First-principles data

AgSr2Ge3 in Fmmm; r2SCAN; net spin moment 0.00 Bohr magnetons per atom
MnPd4Al3 in R-3m; r2SCAN; largest local moment 4.12 μ_B; net magnetization 0.45 T; modulus of the electron spin polarization P(EF) 12 %; ferromagnetic stabilization energy relative to the lowest competing magnetic order 8 meV per magnetic atom
ZnHf in Pnma; r2SCAN; mass density 11.29 g/cm³; crystal binding energy relative to isolated atoms 4.13 eV atom⁻¹; electronic density of states at the Fermi level N(EF) 0.464 per eV per atom
Sn8CrZn7Cu16S32 in C2; r2SCAN; mass density 4.57 g/cm³; E_hull (compound itself excluded from the hull) 22 meV/atom; crystal binding energy relative to isolated atoms 3.64 eV atom⁻¹
Zn5Se4S in I-4; G0W0 with spin-orbit coupling; theoretical band gap 2.80 eV; vs experiment: ZnS0.2Se0.8 (P63mc): band gap = 2.84 eV (nanostructure, UV-vis absorption edge)
NP-SnPdLa; r2SCAN+rVV10; theoretical band gap 0.00 eV
Ni3Si4 in C2/m; r2SCAN; mass density 5.48 g/cm³; E_hull (compound itself excluded from the hull) 60 meV/atom; crystal binding energy relative to isolated atoms 5.02 eV atom⁻¹; electronic density of states at the Fermi level N(EF) 0.32 per eV per atom
zinc orthotitanate in P4_322; r2SCAN; hole polaron level above the VBM 1.29 eV; EST(h⁺) 0.466 eV